First-principles data

Crystal & Theory & Volume [Å³/atom] & expt. \\
\hline
indium nitride & DFT (LDA) & 15 & volume 15.39 Å³/atom (diffraction) \\